According to r²SCAN, CsKMgSe2 (space group P-4m2) has an incompressibility of 26 GPa.
According to MACE-MPA-0 (machine-learned potential), CoSb2 (space group Pa-3) has an incompressibility of 99 GPa.
At the MACE-MPA-0 (machine-learned potential) level, CaSeTeZn (space group P3m1) shows an incompressibility of 35 GPa.
According to GFN1-xTB (tight binding), 4H-Ge has an incompressibility of 70 GPa. Measurements on Ge (diamond, Fd-3m) find a bulk modulus of 77.2 GPa (298 K).
At the MACE-MPA-0 (machine-learned potential) level, CNb3P2 (space group P-3m1) shows an incompressibility of 159 GPa.
According to GFN1-xTB (tight binding), GeSi4C (space group P3m1) has an incompressibility of 86 GPa.
At the PET-MAD-S 1.6 (machine-learned potential) level, CdSe4Zn3 (space group P3m1) shows an incompressibility of 56 GPa.
At the GGA-PBEsol level, Si2SrZr (space group Amm2) shows an incompressibility of 61 GPa.
At the PET-OMat-S (machine-learned potential) level, AlAsInSb (space group P3m1) shows an incompressibility of 49 GPa.
According to SevenNet-l3i5+D3(BJ) (machine-learned potential), Al2AsP (space group P-4m2) has an incompressibility of 88 GPa.
At the PET-MAD-S 1.6 (machine-learned potential) level, Hg3Na (space group Pm-3m) shows an incompressibility of 25 GPa.
According to GGA-PBEsol, paraelectric hexagonal GaO3Y has an incompressibility of 174 GPa.
According to PET-OMat-S (machine-learned potential), Cu3Ru (space group C2/m) has an incompressibility of 171 GPa.
According to AM05, simple cubic As has an incompressibility of 91 GPa. Experiment gives As (R-3m) a bulk modulus of 41.2 GPa (single crystal, single-crystal X-ray diffraction in helium at room temperature).
According to DFT-LDA, YScN2 (space group P4/mmm) has an incompressibility of 198 GPa.
According to GGA-PBE, Pt3Fe (space group Pm-3m) (on the lattice of Ni3Fe) has an incompressibility of 798 GPa.
According to GGA-PBEsol, NiSiV (space group F-43m) has an incompressibility of 185 GPa.
According to vdW-DF-cx, B2 VRu (space group Pm-3m) has an incompressibility of 270 GPa.
At the PET-MAD-S 1.6 (machine-learned potential) level, Ge3Sn2 (space group Cm) shows an incompressibility of 51 GPa.
At the r²SCAN level, NaNbO3 (space group R3c) shows an incompressibility of 119 GPa. Measurements on NaNbO3 (Pbcm) find a bulk modulus of 157.5 GPa (298 K).
At the PET-MAD-S 1.6 (machine-learned potential) level, C4Si3Ta (space group P3m1) shows an incompressibility of 210 GPa.
At the SevenNet-l3i5+D3(BJ) (machine-learned potential) level, Na2O2Pb (space group P212121) shows an incompressibility of 23 GPa.
According to rigid-ion Morse (force field), MgSiO3 (space group R32) has an incompressibility of 215 GPa. In experiments on MgSiO3 (perovskite, Pnma), the bulk modulus is 266 GPa (300 K).
At the PET-OMAD-S (machine-learned potential) level, AuZn3 (space group Pm-3m) (in the AuCu3 lattice) shows an incompressibility of 218 GPa.